Compound & Symmetry & Case & observed & Functional & Remark & Result \\
\hline
As$_{4}$Ge$_{3}$ & P6$_{3}$/m, no. 176 & - & - & r2SCAN & - & V/N 27.0 Å^3/atom \\
Co$_{3}$FeN$_{2}$Ni$_{2}$Zn$_{2}$ & Fmmm, no. 69 & - & - & HSE06 & - & calculated band gap 0.00 eV \\
KNaAu2Se2 & Amm2 & - & - & r2SCAN & - & V/N 28.0 Å^3/atom \\
Ruddlesden–Popper O$_{7}$Sr$_{3}$Ti$_{2}$ & - & - & band gap 3.2 eV (layered perovskite) & r2SCAN & - & calculated band gap 2.35 eV \\
NiAs-type CuSn & - & - & volume 19.33 Å³/atom (diffraction) & HISS & - & V/N 18.7 Å^3/atom \\
rock-salt BaO & Fm-3m & - & - & WC & - & V/N 20.7 Å^3/atom \\
Cu$_{2}$HfRh$_{4}$Zr$_{5}$ & I4mm, no. 107 & (110) plane strained biaxially by +3% & - & r²SCAN-L & - & D(E) averaged from about 0.4 eV below to about 0.4 eV above E$_{F}$ 0.897 states/eV per atom \\
Pb$_{3}$S$_{4}$Sn & R-3m, no. 166 & external pressure of 4 GPa & - & HSE06 & - & V/N 24.5 Å^3/atom \\
tetragonal Sr$_{2}$Ag$_{2}$SiGe & P4mm, No. 99 & - & - & PBEsol & doubtful & unscreened plasma energy averaged over polarisation directions 3.612 eV; ω$_{p}$ (basal plane) 4.197 eV; direction-averaged ρλ 18.02 10⁻¹⁶ Ω m²; resistivity–mean free path product in the basal plane 13.36 10⁻¹⁶ Ω m²; ρ$_{0λ}$ along c 59.58 10⁻¹⁶ Ω m² \\
VPtS3Te & P3m1 & on the lattice of SnPtS3Te & - & HSE06 & - & calculated band gap 0.00 eV \\
Al$_{4}$As$_{2}$InP$_{3}$ & Imm2, no. 44 & (001) plane strained biaxially by -1.2% & - & r2SCAN & without LO-TO splitting & maximum zone-center phonon frequency (no LO-TO splitting) 452 cm^-1 \\
BeMg3SeTe2S & Cm & - & - & r2SCAN & - & D$_{calc}$ 3.545 g cm⁻³; mean nearest-neighbour (NN) spacing 2.461 angstrom; a-axis lattice constant 15.58 angstrom; lattice parameter b 4.197 angstrom; c 7.252 angstrom; β (conventional cell) 117.7 degrees \\
ZnFeP2O7 & P1 & - & - & HISS & - & V/N 11.2 Å^3/atom \\
BrCl$_{3}$CsMgRb & I4mm, no. 107 & (001) plane strained biaxially by +2% & - & r2SCAN & - & E$_{strained}$ − E$_{unstrained}$ 3.418 meV atom⁻¹; direction-averaged in-plane stress σ$_{ip}$ (positive for tension) 0.827 GPa \\
Be2Al2Si2P5N & P1 & - & - & PBEsol & doubtful: differences from other cells or methods may come from unequal k-meshes, smearings or other settings & total (electronic + ionic) dielectric constant 12.9 \\
Ti4CN3 & P-3m1 & - & - & LDA & - & D(E) averaged from about 0.2 eV below to about 0.2 eV above E$_{F}$ 0.355 states/eV per atom \\
Sn & Cmcm & - & Sn (I41/amd): volume 27.05 Å³/atom (diffraction) & PBEsol & - & V/N 37.7 Å^3/atom \\
CsI$_{5}$MgRb$_{2}$ & Immm, no. 71 & - & - & PBEsol & - & formation energy from the elements -1.53 eV/atom \\
Ti3MoCN3 & Pmm2 & - & - & r2SCAN & - & D$_{calc}$ 6.243 g cm⁻³; mean nearest-neighbour (NN) spacing 2.111 angstrom; a-axis lattice constant 3.009 angstrom; lattice parameter b 4.274 angstrom; c 6.072 angstrom; mean Mo-site bond distance (CN = 6) 2.163 angstrom \\
ScAgGa & P-6m2 & - & - & rSCAN & - & D(E) averaged from about 0.2 eV below to about 0.2 eV above E$_{F}$ 0.680 states/eV per atom; average band velocity magnitude at E$_{F}$ 4.407 10⁵ m/s \\
Fe3Zn & Pm-3m & - & - & MACE-MPA-0 (machine-learned potential) & - & V/N 12.2 Å^3/atom \\
Co$_{3}$PtSi$_{4}$ & R3, no. 146 & - & - & PBEsol & - & elastic stiffness c33 381.6 GPa; elastic stiffness c44 83.48 GPa; Poisson's ratio (Voigt–Reuss–Hill average) 0.333; speed of sound (longitudinal, polycrystalline) 6.338 km/s; transverse elastic wave velocity in the polycrystal 3.172 km/s; Debye temperature Θ$_{D}$ from the average sound velocity 469.8 K \\
Al$_{2}$Au$_{2}$Se$_{3}$Te & C2, no. 5 & external pressure of 2 GPa & - & r2SCAN & without LO-TO splitting & maximum zone-center phonon frequency (no LO-TO splitting) 375 cm^-1 \\
CSn$_{7}$ & Pmm2, no. 25 & - & - & HSE06 & without LO-TO splitting & maximum zone-center phonon frequency (no LO-TO splitting) 524 cm^-1 \\
NbRh$_{3}$ & Pm-3m, no. 221 & (110) plane strained biaxially by -1.5% & - & HSE12 & - & D(E) averaged from about 0.2 eV below to about 0.2 eV above E$_{F}$ 0.305 states/eV per atom; average band velocity magnitude at E$_{F}$ 7.677 10⁵ m/s; E$_{strained}$ − E$_{unstrained}$ 12.77 meV atom⁻¹; direction-averaged in-plane stress σ$_{ip}$ (positive for tension) -9.901 GPa \\
Zr2MnFeRu4 & I4/mmm & - & - & HSE06 & - & calculated band gap 0.00 eV \\
F$_{2}$LiMn$_{3}$S$_{4}$ & P-3m1, no. 164 & uniaxial strain ∥ [11-20]: -2% & - & r²SCAN+rVV10 & - & average lateral strain 0.711 % \\
As$_{4}$HgSSc$_{4}$ & R3m, no. 160 & - & - & r2SCAN & - & lowest zone-centre optic mode frequency (negative when imaginary) 10.44 cm^-1 \\
AlSbTi & P4/nmm, no. 129 & constrained to the TiGaSb lattice & - & r2SCAN & - & D(E) averaged from about 0.2 eV below to about 0.2 eV above E$_{F}$ 0.764 states/eV per atom; unscreened plasma energy averaged over polarisation directions 4.403 eV; ω$_{p}$ (basal plane) 4.892 eV; c-axis Drude plasma frequency 3.208 eV; direction-averaged ρλ 11.55 10⁻¹⁶ Ω m²; resistivity–mean free path product in the basal plane 9.830 10⁻¹⁶ Ω m² \\
AgCsF$_{5}$ & C2/m, no. 12 & - & - & r2SCAN & - & D$_{calc}$ 4.460 g cm⁻³; mean nearest-neighbour (NN) spacing 2.122 angstrom; lattice parameter b 4.216 angstrom; c 6.813 angstrom; β (conventional cell) 127.8 degrees; mean Cs-site bond distance (CN = 14) 3.274 angstrom \\
ScYTl2Te3S & Pm & - & - & PET-MAD-S 1.6 (machine-learned potential) & - & polycrystalline shear modulus in the Voigt-Reuss-Hill approximation 21.75 GPa; polycrystalline Young's modulus (Hill) 53.42 GPa; Poisson's ratio (Voigt–Reuss–Hill average) 0.228; speed of sound (longitudinal, polycrystalline) 3.125 km/s; transverse elastic wave velocity in the polycrystal 1.855 km/s; Debye temperature Θ$_{D}$ from the average sound velocity 193.8 K \\
scandium(III) selenide & C2/c, no. 15 & - & - & r2SCAN & - & Debye temperature Θ$_{D}$ from the average sound velocity 328.7 K \\